Calculated properties

| Compound | Symmetry | Case | lab value | Functional | Remark | Result |
|---|---|---|---|---|---|---|
| amorphous InGaZnO4 with 6.9 OH per nm² | - | band of the antisymmetric deformation of CH3 bonded to Ga (2 modes per cell) at the reacting site after the step O-GaMe2* + H2O → O-GaMe(OH)* + CH4 (earlier: GaMe3 binds at O-H and loses Me as CH4), 1.2 nm² cell | - | rev-vdW-DF2 | such values missed their lab check in r2SCAN+rVV10; one small patch, and a learned potential made the glass; the product may have lower forms | intensity-weighted band center in the harmonic approximation 1406 cm-1 |
| CH₂CH₂I* on Ir(111) at an EtCp precoverage of 1.9 nm⁻² | - | cell cross-section 1.61 nm^2 | - | RPBE//rev-vdW-DF2 | the same calculation in rev-vdW-DF2 missed its lab check on clean surfaces | E_form (ref. CH₄(g), HI(g), H₂(g)) 2.08 eV |
| zirconium orthosilicate | I4₁/amd, tetragonal | La dopant on a Zr site paired with a N dopant on an O site, charge 0, spin 1, about Cs symmetry, nucleus: Si with 3 O at 1.58 to 1.60 Å and 1 N at 1.79 Å, 1.79 Å from the atom with the most spin | - | PBEsol on HSE06 geometries | the ground state is unsure; the isotropic part lacks core polarization | ²⁹Si isotropic hf coupling (A_xx + A_yy + A_zz)/3 22.9 MHz; anisotropic ²⁹Si hyperfine constant b (A∥ = a + 2b) -0.34 MHz |
| monoclinic hafnia | - | Mo interstitial | - | r2SCAN | - | Mo–O nearest-neighbour bond length for charge -1 2.13 Å; Mo–O nearest-neighbour bond length for charge -2 2.16 Å |
| Pca2₁ ZrO₂ with Ge on 6.25% and Ce on 6.25% of the cation sites | - | zero stress, single Zr₂₈Ge₂Ce₂O₆₄ SQS, single domain, axis 1 ∥ long axis, axis 3 ∥ P (fluorite reference) | - | r2SCAN+rVV10 | not checked against measurements; uncertain, as one strain is very soft | piezoelectric strain constant d33 -7.4 pm/V; piezoelectric strain constant d31 -0.1 pm/V; piezoelectric strain constant d32 -8.7 pm/V; piezoelectric strain constant d15 -13.0 pm/V; piezoelectric strain constant d24 27.9 pm/V |
| amorphous 5:1:6 indium-gallium-zinc oxide | - | O atom (bonded to 1 In, 1 Ga and 2 Zn; to 1 In and 3 Zn without the defect; 3.45 Å from the defect) at an O vacancy holding two H (charge 0; as two H on metals; the missing O was bonded to 4 Zn; nearest metals Zn at 1.9 Å, Zn at 1.9 Å, Zn at 1.9 Å, Zn at 2.2 Å and Ga at 3.5 Å) | - | r2SCAN | not checked against measurements; a learned potential made the glass; with the core hole its sign may differ | initial-state chemical shift of the O 1s binding energy from its mean in the defect-free film -0.32 eV; defect-induced initial-state shift in the O 1s binding energy of the same atom 0.30 eV |
| bromellite (beryllia) | - | Li dopant on a Be site, total spin moment of 1 μB in the 0 charge state and 0 μB in the -1 charge state | - | HISS | from an extrapolated curve; such values missed their lab check | relaxation energy in charge state 0, from the equilibrium geometry of charge state -1 1.46 eV; mean number of phonons emitted (Huang–Rhys factor) on relaxing in charge state 0 from the charge -1 geometry 16 |
| Sn_3 on monolayer h-BN | - | unreacted on the surface | - | rev-vdW-DF2 | the same calculation in r2SCAN+rVV10 missed its lab check | heaped or upright minus flat-lying energy difference 0.10 eV |
| hydrogen-terminated Si(001)-2×1 surface with an in-plane strain of −3.0% | - | neutral Ga atom on Si's site, slab area 2.22 nm² per cell | - | HSE06-D3(BJ)//r2SCAN+rVV10 | its electronic state is in doubt; its k-points omit Γ, so the gap may be too wide | calculated gap of the thin slab with its surface states (with Ga in the fourth atomic layer (between the dimer rows)) 0.23 eV; highest occupied level of the slab (with Ga in the fourth atomic layer (between the dimer rows), relative to vacuum) -5.06 eV; lowest unoccupied level of the slab (with Ga in the fourth atomic layer (between the dimer rows), relative to vacuum) -4.84 eV; calculated gap of the thin slab with its surface states (with Ga in the fourth atomic layer (under a dimer row)) 0.24 eV; highest occupied level of the slab (with Ga in the fourth atomic layer (under a dimer row), relative to vacuum) -5.07 eV; lowest unoccupied level of the slab (with Ga in the fourth atomic layer (under a dimer row), relative to vacuum) -4.83 eV |
| initially bare TiN(100), after adsorbing 1.4 S per nm² | - | reaction 1/2 S2(g) → S(surface), 0.71 nm² cell | - | RPBE//r2SCAN+rVV10 | not checked against measurements; a rebuilt layer, which a real surface needn't reach | average ΔE of reaction over the coverage range from zero to the present coverage -1.31 eV |
| reaction Ru(MeCp)2* + O* → Ru(MeCp)* + cyclo[C(CH3)(O)CHCHCHCH]* on Ru(0001) precovered with 7.5 O per nm² | - | cell cross-section 1.59 nm^2 | - | r2SCAN+rVV10//rev-vdW-DF2 | the same calculation in rev-vdW-DF2 missed its lab check on clean surfaces' barriers; only an estimate, as no saddle converged; the clean surface's cell may differ in width; the clean surface's value is doubtful; it binds differently on the clean surface | ΔE_a,app (covered − clean), with gas-phase reference states 2.09 eV |
| an O vacancy with added H near the interface of amorphous La2O3 on amorphous SiO2 | - | 0.5 Å into the amorphous La2O3 from interface 1 | - | HSE06 | one site in one model; the passivant doesn't stay bonded at the defect; a nearby site is lower; a lower state of another sort isn't counted; includes a wider rearrangement of the stack; an unsure charge correction; this method missed its lab check | trap energy E_T − E_V for the +3/+1 transition, with respect to the a-La₂O₃ valence band 1.66 eV |
| bare C54-TiSi2(001) | - | surface Ti atom (bonded to 8 Si, and to N of the adsorbate; 0.2 Å above the adsorbate-free surface's top heavy atom) beside intact adsorbed Zr(NMe2)4, coverage 0.64 per nm² | - | r2SCAN on r2SCAN+rVV10 geometries | the thin slab distorts; the surface is metastable, as it has a lower form; a bond of the surface opens | initial-state Bader charge of Ti (no core hole) 1.35 e; Bader charge of Ti with the core hole (hole charge included) 0.95 e |
| β-gallium(III) oxide | - | Al dopant on a Ga site paired with a Li dopant on a Ga site, charge 0, spin 1, on the Ga site with 4 O at a mean 1.84 Å and the Ga site with 6 O at a mean 2.00 Å, about C1 symmetry, nucleus: O with 2 Ga at 1.89 to 2.01 Å and 1 Li at 1.96 Å, with the most spin | - | HSE06 | - | ¹⁷O isotropic hyperfine coupling constant -29.7 MHz; anisotropic ¹⁷O hyperfine coupling constant b (A∥ = a + 2b) -62.9 MHz; oxygen-17 quadrupole coupling constant (QCC) -12.3 MHz; asymmetry parameter η 0.53; net spin within the atom's Voronoi cell 0.823 electrons; integrated s spin density inside the atomic PAW sphere 0.013 electrons |
| hydrogen-terminated silicon (110) with one Si-H bond per top-layer atom | - | etch step (*Si)(*SiH)2SiCl + HF(g) → (*Si)(*SiH)SiClF + *SiH2 (HF breaking the Si-Si chain bond), supercell cross-section 1.25 nm² | - | HSE06-D3(BJ)//r2SCAN+rVV10 | r2SCAN+rVV10 missed its lab check on barriers | E(TS) − E(adsorbed reactants) 2.32 eV; energy of the transition state with respect to the infinitely separated reactants 2.11 eV; energy barrier for the reverse reaction 1.76 eV |
| amorphous form of In₂O₃ | - | In atom (bonded to 5 O; 3.52 Å from the defect) at an O vacancy holding one H (charge +1; as H on metal; the missing O was bonded to 4 In; nearest metals In at 2.3 Å, In at 2.4 Å, In at 2.5 Å, In at 2.5 Å and In at 3.0 Å) | - | LAK on r2SCAN geometries | such values missed their lab check, which had only other elements; a learned potential made the glass | QCC C_Q for In-115 168 MHz |
| wurtzite AlN | P63mc | Ta on Al's site, charge 0, spin 1, about C3v symmetry, nucleus: Al with 4 N at 1.86 to 1.90 Å, 3.19 Å from the atom with the most spin, mean of 6 alike | - | HSE06 | the isotropic part lacks core polarization | a_iso(²⁷Al) 9.30 MHz; ²⁷Al dipolar hyperfine coupling b (A_∥ = a_iso + 2b) 0.75 MHz |
| rhenium | P6₃/mmc, hexagonal | freestanding 0.42 nm thick membrane with (10-11) surface orientation, made, 4 atomic planes, both surfaces ending in Re 0.35 Å above the adjacent plane as cut | - | r2SCAN | - | optimized spacing between layers 1 and 2, counted from the top surface 0.273 Å; optimized spacing between layers 2 and 3, counted from the top surface 1.627 Å; optimized spacing between layers 3 and 4, counted from the top surface 0.273 Å |
| freestanding (101)-oriented tetragonal Hf₀.₅Zr₀.₅O₂ (P42/nmc) thin film with a thickness of 6 cation layers | - | indexed on a 3.6 × 3.6 × 5.2 Å cell, Hf and Zr in alternate planes, with 2 H2O taken up on each face, doped with 1 Ti for Hf per 45 Å² cell, dopants in the middle layers | - | LDA on r2SCAN+rVV10 geometries | not checked against measurements; the doped film is only metastable | solution energy relative to rutile TiO₂ and monoclinic HfO₂ 0.111 eV per Ti |
| AlAs (F-43m) with Be on 3.12% of the Al sites (6.8×10²⁰ cm⁻³) | - | periodic array of neutral dopants, at the undoped r2SCAN lattice, no spin-orbit coupling | - | HSE06 on r2SCAN geometries | not checked against measurements | band velocity at E_F normalised to the undoped value after correction for band folding by the dopant array 1.01; spectral weight of the unfolded band at the Fermi surface 97 %; Be character of the band at the Fermi surface 1.1 %; Fermi-surface band character from the original atom on the dopant site, before substitution 0.5 % |
| chlorine-terminated Ge(001)-2×1 surface | - | reaction Ge2H6(g) + Cl* → GeH3* + GeH3Cl(g) (exchange with a surface group; the two bonds swap partners) at a surface Ge atom, periodic surface cell, 2.56 nm² | - | r2SCAN+rVV10 | - | Ge-Ge bond length of the newly formed bond in the product 2.43 Å |
| alpha-aluminum oxide | - | C dopant on an O site paired with the Cu interstitial, q = -1 | - | r2SCAN | - | q_Bader(O) for one atom 2.8 Å from the defect center -1.69 e; q_Bader(O) for one atom 2.9 Å from the defect center -1.69 e; q_Bader(Al) for one atom 2.9 Å from the defect center 2.50 e; q_Bader(Al) for one atom 3.1 Å from the defect center 2.52 e; q_Bader(O) for one atom 3.1 Å from the defect center -1.66 e; q_Bader(O) for one atom 3.4 Å from the defect center -1.69 e |
| reaction MoH2Cp2* → MoH2(cyclo[CCHCHCHCH])(Cp)* + H* on Si-terminated tetragonal MoSi2(112) precovered with 6.1 Cl per nm² | - | cell cross-section 1.65 nm^2 | - | harmonic transition-state theory on r2SCAN+rVV10//rev-vdW-DF2 | the same calculation in rev-vdW-DF2 missed its lab check on clean surfaces' barriers; the surface itself rearranges; includes a transfer of charge that depends on the cell, and is probably overstated; the layer rearranges into a higher form than its reference, and a lower one may exist; the search may have missed a lower arrangement of the layer; may include a further rebuilding of the surface; may be too fast, as any rise to the separated fragments isn't counted | log10 k_fwd (s⁻¹) at 200 °C -6.1; log10 k_fwd (s⁻¹) at 300 °C -2.9; log10 k_fwd (s⁻¹) at 400 °C -0.7 |
| clean (110) face of AlAs | - | reaction Te (adatom) + As (top layer) → Te (top layer) + As (adatom) (an adatom's exchange into the top layer), periodic surface cell, 1.36 nm² | - | transition-state theory on RPBE//r2SCAN+rVV10 | not checked against measurements | log10(k/s⁻¹) at 400 °C 6.7; log10(k/s⁻¹) at 550 °C 7.8; log10(k/s⁻¹) at 700 °C 8.5 |
| gas-phase dissociative ionization e⁻ + PtF(acac) → Pt(acac)⁺ + F + 2 e⁻ | - | acac: acetylacetonato | - | B2GP-PLYP-D3(BJ)//ωB97X-D3(BJ) | not checked against measurements | 0 K thermochemical threshold energy 11.39 eV |
| (0001)-oriented wurtzite Al₀.₆₇Sc₀.₃₃N between short-circuited titanium-terminated TiN(111) electrodes | - | 8 cation planes thick, ordered alloy with zigzag chains of the rarer cation, rock-salt TiN strained to fit the film, abrupt single-domain model, with 1/3 H added for each outermost cation at its top interface, polarized toward the top interface | - | PBEsol on r2SCAN+rVV10 geometries | not checked against measurements; the electrode is strained by up to 5.6% | top-interface n-type SBH change from its stoichiometric value -0.27 eV |
| bare Cu(111) | - | C atom (bonded to 3 H and Al; one of 2 alike) of intact adsorbed AlMe2(OiPr), coverage 0.67 per nm² | - | r2SCAN on r2SCAN+rVV10 geometries | - | initial-state Bader charge of C (no core hole) -0.73 e; Bader charge of C with the core hole (hole charge included) -1.36 e; increase in the adsorbate's Bader electron population with the core hole (an overestimate of the charge transfer) 0.40 |
| polar orthorhombic (Pca21) Hf0.5Zr0.5O2 with N on 3.12% of the anion sites and compensating vacancies on 1.56% of the O sites | - | clamped to the polar phase's (001) plane at 0% biaxial strain, in its own lowest orientation, one quasi-random Hf16Zr16O61N2 cell | - | HSE06 on r2SCAN+rVV10 geometries | not checked against measurements | film energy relative to the polar orthorhombic phase (Pca2_1) film 0.0 meV per formula unit |
| ZrO2 | Pca21 | polar orthorhombic structure, axes b < c < a | a = 5.26, b = 5.068, c = 5.077 Å (diffraction, on the paper's own axes) | r2SCAN | - | a-axis length 5.286 Å; b-axis lattice constant 5.073 Å; c 5.098 Å |
| hydroxylated α-cristobalite SiO₂(101) (single silanols, 4.9 OH/nm²) | - | reaction O-Ta(NMe2)4* + H2S → O-Ta(NMe2)3(SH)* + HNMe2 (co-reactant's ligand exchange; following O-H* + Ta(NMe2)5 → O-Ta(NMe2)4* + HNMe2; the grafted Ta is bonded to one O of the surface), slab area 1.63 nm² per cell | - | RPBE//r2SCAN+rVV10 | r2SCAN+rVV10 missed its lab check on barriers; a lower path may exist | E(TS) − E(adsorbed reactants) 0.14 eV; barrier height measured from the separated reactants 0.13 eV; transition-state energy relative to the adsorbed products 0.69 eV; overall barrier for reaction and desorption, taken as the largest uphill energy difference from any earlier to any later state 0.14 eV |
| zinc-blende SiGe | - | C dopant on a Si site paired with the Ge vacancy, chemically ordered alloy, total spin moment of 1 μ_B in the -1 charge state and 0 μ_B in the -2 charge state | - | DD-r2SCAN | the same atoms are lower as another defect; such values missed their lab check | relaxation energy in charge state -1, from the equilibrium geometry of charge state -2 0.17 eV; mean number of phonons emitted (Huang–Rhys factor) on relaxing in charge state -1 from the charge -2 geometry 7.0; 1D effective phonon energy ħΩ, charge -1, -1/-2 CCD 24 meV; relaxation energy in charge state -2, from the equilibrium geometry of charge state -1 0.13 eV; mean number of phonons emitted (Huang–Rhys factor) on relaxing in charge state -2 from the charge -1 geometry 6.1; 1D effective phonon energy ħΩ, charge -2, -1/-2 CCD 22 meV |
| amorphous gallium-zinc oxide (5:1 Ga:Zn) | - | O atom (bonded to 2 Ga and 1 Zn at 1.84 to 1.92 Å), pristine, quenched model 4 | - | r2SCAN with semicore states | such values missed their lab check; a learned potential made the glass | ¹⁷O quadrupolar coupling constant C_Q 5.81 MHz |